Simulation summary

Calculations on NaCl-type YSe with PBEsol yield a volume per atom of 23.0 Å³ per atom. Measurements on it find a volume of 23.76 Å³/atom (diffraction).